Crystal	Symmetry	Case	Functional	Result	expt.
Ta2RuCo	P4/mmm, no. 123	pressure: 8 GPa	PBEsol	unit-cell parameter a 3.038 Å; unit-cell edge length c 6.198 Å; ρ 15.15 g/cm3; average distance from each atom to its closest neighbor 2.626 Å; min. Ru–1NN distance 2.697 Å; longest center-to-vertex distance in the Ru coordination polyhedron 3.099 Å	-
Zr2Ti2Fe2As3	Amm2, no. 38	-	r²SCAN	unit-cell parameter a 3.783 Å; b-axis lattice constant 10.95 Å; unit-cell edge length c 6.657 Å; ρ 7.400 g/cm3; average distance from each atom to its closest neighbor 2.523 Å	-
Cu2ZnO4	I41/a, no. 88	(001) biaxial strain, ε = +1.2%	r²SCAN	unit-cell parameter a 5.412 Å; unit-cell edge length c 9.404 Å; ρ 6.184 g/cm3; average distance from each atom to its closest neighbor 1.881 Å; min. Cu–1NN distance 1.833 Å; longest center-to-vertex distance in the Cu coordination polyhedron 1.842 Å	-
BaPdGa6	P4/mmm, no. 123	-	r²SCAN	unit-cell parameter a 4.475 Å; unit-cell edge length c 8.078 Å; ρ 6.798 g/cm3; average distance from each atom to its closest neighbor 2.698 Å; min. Ga–1NN distance 2.572 Å; longest center-to-vertex distance in the Ga coordination polyhedron 2.666 Å	-
Na2SrSe2	P-3m1, no. 164	(11-20) biaxial strain, ε = -2%	HSE06	unit-cell parameter a 4.564 Å; unit-cell edge length c 7.377 Å; ρ 3.577 g/cm3; average distance from each atom to its closest neighbor 2.892 Å; min. Se–1NN distance 2.834 Å; longest center-to-vertex distance in the Se coordination polyhedron 3.178 Å	-
Fe5GaIn2	P4/mmm, no. 123	pressure: 15 GPa	r²SCAN	unit-cell parameter a 6.131 Å; unit-cell edge length c 5.586 Å; ρ 9.152 g/cm3; average distance from each atom to its closest neighbor 2.525 Å; min. Fe–1NN distance 2.470 Å; longest center-to-vertex distance in the Fe coordination polyhedron 3.065 Å	-
MgCd2SnO4	Imm2, no. 44	pressure: 5 GPa	r²SCAN	unit-cell parameter a 5.613 Å; b-axis lattice constant 5.756 Å; unit-cell edge length c 7.044 Å; ρ 6.301 g/cm3; average distance from each atom to its closest neighbor 2.076 Å; min. Mg–1NN distance 1.994 Å	-
Hf4NbN4	I4/m, no. 87	pressure: 5 GPa	r²SCAN	unit-cell parameter a 6.993 Å; unit-cell edge length c 4.508 Å; ρ 13.00 g/cm3; average distance from each atom to its closest neighbor 2.198 Å; min. Hf–1NN distance 2.193 Å; longest center-to-vertex distance in the Hf coordination polyhedron 2.254 Å	-
Mn2Pd5Cu	I4/mmm, no. 139	-	r²SCAN	unit-cell parameter a 5.547 Å; unit-cell edge length c 7.543 Å; ρ 10.09 g/cm3; average distance from each atom to its closest neighbor 2.721 Å	-
Mn2CoSi3	Cmmm	+4.5% uniaxial strain along [100]	r²SCAN	unit-cell parameter a 5.156 Å; b-axis lattice constant 8.164 Å; unit-cell edge length c 3.913 Å; ρ 5.103 g/cm3; average distance from each atom to its closest neighbor 2.409 Å; min. Co–1NN distance 2.404 Å	-
copper molybdate	Cmcm, no. 63	-	HSE06	unit-cell parameter a 5.632 Å; b-axis lattice constant 9.409 Å; unit-cell edge length c 5.940 Å; ρ 4.716 g/cm3; average distance from each atom to its closest neighbor 1.795 Å; min. O–1NN distance 1.696 Å	-
La2InO2	I4/mmm, no. 139	(001) biaxial strain, ε = -0.8%	r²SCAN	unit-cell parameter a 4.011 Å; unit-cell edge length c 15.12 Å; ρ 5.798 g/cm3; average distance from each atom to its closest neighbor 2.648 Å; min. In–1NN distance 3.806 Å; longest center-to-vertex distance in the In coordination polyhedron 4.279 Å	-
Ga2Si2O7	C2/m, no. 12	-	r²SCAN	unit-cell parameter a 6.263 Å; b-axis lattice constant 8.101 Å; unit-cell edge length c 4.669 Å; ρ 4.459 g/cm3; average distance from each atom to its closest neighbor 1.676 Å; conventional unit-cell parameter β 104.7 deg	-
La7YO12	Pm, no. 6	(001) biaxial strain, ε = -0.8%	HSE06	unit-cell parameter a 6.198 Å; b-axis lattice constant 3.527 Å; unit-cell edge length c 13.98 Å; ρ 6.811 g/cm3; average distance from each atom to its closest neighbor 2.373 Å; min. La–1NN distance 2.311 Å	-
La2IrIn8	P4/mmm, no. 123	-	r²SCAN	unit-cell parameter a 4.732 Å; unit-cell edge length c 12.43 Å; ρ 8.286 g/cm3; average distance from each atom to its closest neighbor 3.080 Å; min. In–1NN distance 2.783 Å; longest center-to-vertex distance in the In coordination polyhedron 3.391 Å	a = 4.706, c = 12.312 Å (293 K, diffraction)
ordered Ti0.25Zr0.75S0.25Se1.75	P3m1, no. 156	(0001) biaxial strain, ε = +2.4%	HSE06+D3	unit-cell parameter a 3.795 Å; unit-cell edge length c 24.67 Å; ρ 4.891 g/cm3; average distance from each atom to its closest neighbor 2.648 Å; min. Ti–1NN distance 2.602 Å; longest center-to-vertex distance in the Ti coordination polyhedron 2.602 Å	-
GdBi2O4Cl	P4/mmm, no. 123	-	PBEsol	unit-cell parameter a 3.867 Å; unit-cell edge length c 8.876 Å; ρ 8.440 g/cm3; average distance from each atom to its closest neighbor 2.388 Å; min. Bi–1NN distance 2.229 Å; longest center-to-vertex distance in the Bi coordination polyhedron 2.229 Å	a = 3.876, c = 8.922 Å (diffraction)
Nb2O5	P-1	at 16 GPa	HSE06+D3	unit-cell parameter a 3.763 Å; b-axis lattice constant 4.009 Å; unit-cell edge length c 5.127 Å; ρ 6.176 g/cm3; average distance from each atom to its closest neighbor 1.853 Å; min. O–1NN distance 1.820 Å	Nb2O5 (phase not stated) at ambient pressure: density 4.7 g/cm³
Fe3Pd5	Cmmm, no. 65	spin-restricted	r²SCAN	unit-cell parameter a 7.509 Å; b-axis lattice constant 7.590 Å; unit-cell edge length c 3.707 Å; ρ 11.00 g/cm3; average distance from each atom to its closest neighbor 2.583 Å	-
BaRh2Sn	R-3m, no. 166	-	r²SCAN	unit-cell parameter a 4.579 Å; ρ 7.558 g/cm3; average distance from each atom to its closest neighbor 2.786 Å; minimum pair distance r_min around Rh sites 2.666 Å	-
epsilon1-copper germanide	Pmmn, no. 59	+1.6% uniaxial strain parallel to [010]	r²SCAN	unit-cell parameter a 4.161 Å; b-axis lattice constant 5.322 Å; unit-cell edge length c 4.497 Å; ρ 8.781 g/cm3; average distance from each atom to its closest neighbor 2.566 Å; min. Ge–1NN distance 2.564 Å	Cu3Ge (Pmmn): a = 4.2 Å (on the paper's own axes)
ordered Nb2In0.5Ga0.5C	P-6m2, no. 187	-	r²SCAN	unit-cell parameter a 3.159 Å; unit-cell edge length c 14.00 Å; ρ 7.960 g/cm3; average distance from each atom to its closest neighbor 2.372 Å	-
VMnAl2	P4/mmm	-	PBEsol	unit-cell parameter a 2.689 Å; unit-cell edge length c 7.384 Å; ρ 4.971 g/cm3; average distance from each atom to its closest neighbor 2.606 Å	-
1T-niobium diselenide	P-3m1, no. 164	+1.2% uniaxial strain parallel to [11-20]	r²SCAN+D3(BJ)	unit-cell parameter a 3.486 Å; unit-cell edge length c 6.225 Å; ρ 6.314 g/cm3; average distance from each atom to its closest neighbor 2.598 Å; min. Nb–1NN distance 2.598 Å; longest center-to-vertex distance in the Nb coordination polyhedron 2.603 Å	unstrained NbSe2 (2H, P63/mmc): density 6.3 g/cm³; unstrained NbSe2 (CdI2 type, P-3m1): a = 3.53, c = 6.29 Å (listed with 1050 C)
TaCl3Br	C2/m, no. 12	-	r²SCAN+D3(BJ)	unit-cell parameter a 12.18 Å; b-axis lattice constant 6.859 Å; unit-cell edge length c 8.215 Å; ρ 4.706 g/cm3; average distance from each atom to its closest neighbor 2.402 Å; conventional unit-cell parameter β 130.9 deg	-
Ga2Al2N3P	Cm, no. 8	+2% uniaxial strain parallel to [001]	r²SCAN	unit-cell parameter a 12.33 Å; b-axis lattice constant 3.301 Å; unit-cell edge length c 5.852 Å; ρ 4.211 g/cm3; average distance from each atom to its closest neighbor 1.984 Å; min. N–1NN distance 1.917 Å	-
SbS2	C2/m, no. 12	-	HSE06+D3	unit-cell parameter a 12.32 Å; b-axis lattice constant 3.890 Å; unit-cell edge length c 7.015 Å; ρ 3.952 g/cm3; average distance from each atom to its closest neighbor 2.305 Å; conventional unit-cell parameter β 111.7 deg	-
Ir2Pd2CoNi3Si4	Fmm2, no. 42	ordered, space group Fmm2	r²SCAN	unit-cell parameter a 6.985 Å; b-axis lattice constant 7.008 Å; unit-cell edge length c 12.09 Å; ρ 10.60 g/cm3; average distance from each atom to its closest neighbor 2.304 Å	-
Co3Si	P63/mmc, no. 194	+2% uniaxial strain parallel to [0001]	r²SCAN	unit-cell parameter a 4.871 Å; unit-cell edge length c 3.987 Å; ρ 8.306 g/cm3; average distance from each atom to its closest neighbor 2.431 Å; min. Si–1NN distance 2.435 Å; longest center-to-vertex distance in the Si coordination polyhedron 2.442 Å	unstrained Co3Si (P63/mmc): a = 4.98, c = 4.07 Å (powder)
SbSe2	C2/m, no. 12	(001) biaxial strain, ε = +1%	HSE06+D3	unit-cell parameter a 16.37 Å; b-axis lattice constant 4.087 Å; unit-cell edge length c 12.28 Å; ρ 5.590 g/cm3; average distance from each atom to its closest neighbor 2.505 Å; min. Se–1NN distance 2.355 Å	-
Y3RhAgPdGa3	P-6, no. 174	-0.75% uniaxial strain parallel to [11-20]	r²SCAN	unit-cell parameter a 7.348 Å; unit-cell edge length c 3.829 Å; ρ 7.391 g/cm3; average distance from each atom to its closest neighbor 2.757 Å; min. Pd–1NN distance 2.797 Å; longest center-to-vertex distance in the Pd coordination polyhedron 2.903 Å	-
germanium dioxide	Ama2, no. 40	-	r²SCAN	unit-cell parameter a 8.608 Å; b-axis lattice constant 8.968 Å; unit-cell edge length c 5.082 Å; ρ 3.543 g/cm3	GeO2 (phase not stated): density 4.25 g/cm³